{"compound": "Sc₃AlN₄", "space_group": "I4/mmm", "method": "PBE0", "theoretical E_g (direct) [eV]": 2.066}
{"compound": "Pb₄Zr₂Sb₂O₁₃", "space_group": "Imm2", "system": "external pressure of 3 GPa", "method": "GLLB-SC", "theoretical E_g (direct) [eV]": 3.969}
{"compound": "LuScTa₂O₈", "space_group": "P2", "method": "PBE", "theoretical E_g (direct) [eV]": 4.120}
{"compound": "LiAlF4", "space_group": "Cmmm", "method": "HSE06@PBE", "theoretical E_g (direct) [eV]": 9.946}
{"compound": "In₄SiO₈", "space_group": "C2/m", "system": "external pressure of 1.5 GPa", "method": "PBEsol", "theoretical E_g (direct) [eV]": 1.569}
{"compound": "Sn₅Ge₃O₈", "space_group": "Imm2", "system": "(001) plane strained biaxially by +2.25%", "method": "rVV10", "theoretical E_g (direct) [eV]": 1.151}
{"compound": "CdCl₂ (cadmium chloride)", "space_group": "Fm3̄m", "method": "PBE", "theoretical E_g (direct) [eV]": 2.455, "observed": "CdCl2 (R-3m): band gap 6.4 eV (single crystal, near-normal-incidence reflectance)"}
{"compound": "Sc₂InGa₃N₆", "space_group": "Pm", "system": "(010) plane strained biaxially by -1.5%", "method": "PBEsol", "theoretical E_g (direct) [eV]": 0.982}
{"compound": "Li₂O (lithium oxide)", "space_group": "Fm3̄m", "system": "(110) plane strained biaxially by +2.4%", "method": "HSE06+D3(BJ)", "theoretical E_g (direct) [eV]": 6.745}
{"compound": "LaYSc₂O₆", "space_group": "P4/mmm", "method": "RPBE", "theoretical E_g (direct) [eV]": 2.603}
{"compound": "WSeS (tungsten sulfoselenide)", "space_group": "P6̄m2", "method": "HSE03", "theoretical E_g (direct) [eV]": 1.838, "observed": "WSeS (alloy, P63/mmc): optical gap 1.77 eV (1 layer, micro-photoluminescence peak)"}
{"compound": "MgGa₂SiO₆", "space_group": "P6̄m2", "method": "PBEsol", "theoretical E_g (direct) [eV]": 0.864}
{"compound": "Pb6ZnTe7", "space_group": "R-3m", "method": "HSE06", "theoretical E_g (direct) [eV]": 0.899}
{"compound": "HfZr₃O₈", "space_group": "P4̄m2", "system": "biaxially strained by +1.6% in the (001) plane, cell otherwise fixed", "method": "PBE", "theoretical E_g (direct) [eV]": 3.990}
{"compound": "baddeleyite-type titanium dioxide", "space_group": "P2₁/c", "method": "PBE", "theoretical E_g (direct) [eV]": 2.299, "observed": "TiO2 (anatase, I41/amd): smallest direct gap 3.5 eV"}
{"compound": "Al₃Ta₃N₈", "space_group": "R3̄m", "system": "in the Al₃V₃N₈ lattice", "method": "PBE", "theoretical E_g (direct) [eV]": 1.347}
{"compound": "PbBr2", "space_group": "Cmce", "system": "+1% biaxial strain in the (001) plane", "method": "rev-vdW-DF2", "theoretical E_g (direct) [eV]": 2.449, "observed": "unstrained PbBr2 (Pnma): optical gap 3.97 eV (8 K, polarized reflectance)"}
{"compound": "AlBN₂", "space_group": "R3", "method": "HSE06@PBE", "theoretical E_g (direct) [eV]": 3.450}
{"compound": "Ga₃AlO₆", "space_group": "R3", "system": "+1.2% strain applied along the [11̄00] axis", "method": "PBEsol", "theoretical E_g (direct) [eV]": 3.405, "observed": "Al0.5Ga1.5O3 (alloy, monoclinic beta, C2/m): band gap 5.15 eV (film, XPS energy loss onset)"}
{"compound": "KI (potassium iodide)", "space_group": "P6₃/mmc", "system": "external pressure of 2 GPa", "method": "GW (G0W0 from PBE)", "theoretical E_g (direct) [eV]": 6.026, "observed": "KI (rocksalt, Fm-3m) at ambient pressure: band gap 6.3 eV (80 K, direct, Γ15(3/2)-Γ1 interband threshold, optical absorption)"}
{"compound": "Y3TaO7", "space_group": "C2221", "system": "-1% uniaxial strain along [010]", "method": "PBEsol", "theoretical E_g (direct) [eV]": 3.761}
{"compound": "BiSc5Se2Te7", "system": "sheet", "method": "HSE06", "theoretical E_g (direct) [eV]": 1.522}
{"compound": "LaAlO₃ (lanthanum aluminate)", "space_group": "Imma", "system": "under +3.38% shear between [100] and [010]", "method": "PBEsol", "theoretical E_g (direct) [eV]": 3.908, "observed": "unstrained LaAlO3 (R-3c): band gap 5.6 eV (single crystal, optical measurement)"}
{"compound": "Mo2S3Se", "space_group": "P3m1", "method": "HSE06@PBE", "theoretical E_g (direct) [eV]": 1.660}